Computed values

GGA-PBEsol gives MgCdMn2O4 (Pm, monoclinic) a density of states within about 0.2 eV of the Fermi level of 0.121 states/eV per atom, a spin polarisation near the Fermi level of 71.60 % and a largest spin moment on one atom of 4.337 μB.
PET-OMAD-S (machine-learned potential) gives InGa3Sb4 (Pmm2) an elastic Debye temperature of 221.5 K.
r²SCAN gives L12 Pt3Ga a density of states within about 0.2 eV of the Fermi level of 0.641 states/eV per atom and a mean Fermi velocity of 3.662 10⁵ m/s.
PBE+D2 gives α-TiNBr (Pmmn, orthorhombic) (uniaxially strained by -4.5% along [001]) a volume of 18 Å³ per atom. Measurements on unstrained TiNBr (Pmmn) find a volume of 18.26 Å³/atom (diffraction).
rev-vdW-DF2 gives WMo2VSe8 (Pmm2, orthorhombic) a volume of 20 Å³ per atom.
r²SCAN predicts that TiRe3S4Te4 (R3m) has an energy of formation of -0.6 eV per atom.
MACE-MPA-0 (machine-learned potential) gives CoNi2Cu2 (R3m) (-1% biaxial strain in the (0001) plane) a volume of 11 Å³ per atom.
GGA-PBE predicts that MgZnO2 (P3m1, trigonal) ((0001) biaxial strain, ε = +3.6%) has an energy relative to the unstrained cell of 17.25 meV/atom and a mean in-plane stress, positive in tension of 5.712 GPa.